Computed values

## tetragonal barium zincate (P4/nmm)
r²SCAN0 results
V/N: 15 Å^3/atom
experimental value: BaZnO2 (P3121): volume = 17.00 Å³/atom (diffraction)

## orthorhombic Ba₇Al₃O₂ (barium aluminum oxide) (Cmmm)
SevenNet-l3i5 (machine-learned potential) results
ΔHf: -0.9 eV per atom

## PbRuO3 (P21/m)
MACE-MPA-0+D3(BJ) (machine-learned potential) results
remark: doubtful: it relaxed to a cell whose proportions differ from the given one's by over 8%
V/N: 13 Å^3/atom

## monoclinic Nb₃Mo₂CrC₂N₄ (Cm)
HSE06 hybrid DFT results
D(E) averaged from about 0.4 eV below to about 0.4 eV above EF: 0.232 states/eV per atom

## monoclinic MnTa₂Se₄ (manganese tantalum selenide) (C2/m)
r2SCAN meta-GGA results
D(E) averaged from about 0.2 eV below to about 0.2 eV above EF: 0.341 states/eV per atom
spin polarization near the Fermi level: 4.09 %
maximum spin magnetic moment on a single atom: 4.199 Bohr magnetons

## Ni7SnAl4 (P-3m1)
SevenNet-l3i5 (machine-learned potential) results
polycrystalline shear modulus in the Voigt-Reuss-Hill approximation: 26.36 GPa
VRH-averaged elastic modulus E: 74.88 GPa
elastic stiffness c11: 248.6 GPa
elastic stiffness c12: 138.5 GPa
elastic stiffness c13: 116.4 GPa
elastic stiffness c33: 192.2 GPa

## triclinic C₁₈H₄F₄N₄S₄ (P-1), under 2 GPa
PET-MAD-S 1.6+D3(BJ) (machine-learned potential) results
V/N: 11 Å^3/atom
experimental value: C18H4F4N4S4 (P-1) at ambient pressure: volume = 12.15 Å³/atom (93 K, diffraction)

## monoclinic In₄GaAlAs₆ (indium gallium aluminum arsenide) (Cm)
DFT (PBEsol) results
remark: doubtful: the gap is so narrow that the bands may be crossed or inverted
calculated lowest direct band-gap energy E_dir: 0.060 eV

## trigonal Ni-Hf compound NiHf (P31m)
WC results
remark: doubtful: it includes the strain energy of another functional's geometry
ΔHf: -0.4 eV per atom
experimental value: NiHf (Cmcm): formation enthalpy = -96.7 kJ/mol, or -0.501 eV per atom (by direct synthesis calorimetry)

## Co2PdPt4 (I4mm), on the lattice of Co2PdNi4
r2SCAN meta-GGA results
D(E) averaged from about 0.2 eV below to about 0.2 eV above EF: 0.806 states/eV per atom
spin polarization near the Fermi level: -17.22 %
maximum spin magnetic moment on a single atom: 1.859 Bohr magnetons

## orthorhombic ScBiO₄ (scandium bismuth oxide) (Cmmm), under 6 GPa
PET-MAD-S 1.6 (machine-learned potential) results
V/N: 12 Å^3/atom

## In3Al3P5Sb (P3m1), +3% biaxial strain in the (10-10) plane, other dimensions held
TM results
D(E) averaged from about 0.4 eV below to about 0.4 eV above EF: 0.096 states/eV per atom

## trigonal Ga₂Al₄AsBi₅ (P3m1), (11-20)-plane biaxial strain: +1%
r2SCAN meta-GGA results
V/N: 31 Å^3/atom

## tetragonal Pd₅GaP (palladium gallium phosphide) (P4/mmm)
SCAN+rVV10 results
V/N: 15 Å^3/atom

## Hf₂CSe MAX phase, (0001)-plane biaxial strain: +1.6%
HSE06 hybrid DFT results
calculated band gap: 0.0 eV

## monoclinic TiSn₂Pt₂Se₁₀ (titanium tin platinum selenide) (C2/m), under 1.5 GPa
DFT-LDA results
D(E) averaged from about 0.4 eV below to about 0.4 eV above EF: 0.237 states/eV per atom

## tetragonal UGeSe (I4/mmm), +1.5% uniaxial deformation along [001]
mBEEF results
calculated band gap: 0.0 eV

## tetragonal Ir₂Ni₄Ga₂C (iridium nickel gallium carbide) (P4/mmm)
r2SCAN meta-GGA results
D(E) averaged from about 0.2 eV below to about 0.2 eV above EF: 0.240 states/eV per atom

## rhombohedral Ta-W-Co compound Ta₃WCo₈ (R3m), NM calculation
optB86b-vdW results
D(E) averaged from about 0.4 eV below to about 0.4 eV above EF: 1.480 states/eV per atom

## monoclinic Ta-Au compound Ta₂Au (C2/m), using the V₂Au cell parameters
WC results
D(E) averaged from about 0.2 eV below to about 0.2 eV above EF: 0.717 states/eV per atom

## hexagonal CaAuAs (calcium gold arsenide) (P-6m2), +1.2% uniaxial deformation along [1-100]
r2SCAN meta-GGA results
reflectance at 589 nm: 41.34 %
n(589 nm): 3.905
k at 589 nm: 1.603
n(193 nm): 1.638
k at 193 nm: 1.443

## orthorhombic Hf-Fe-Zn compound Hf₂Fe₂Zn (Immm)
vdW-DF-cx results
calculated band gap: 0.0 eV

## tetragonal Hf-Ru-Ag compound Hf₄RuAg₃ (P4/mmm)
vdW-DF2 results
D(E) averaged from about 0.2 eV below to about 0.2 eV above EF: 1.033 states/eV per atom

## cubic Rb₂NbBr₆ (rubidium niobium bromide) (Fm-3m)
AM05 results
incompressibility: 10 GPa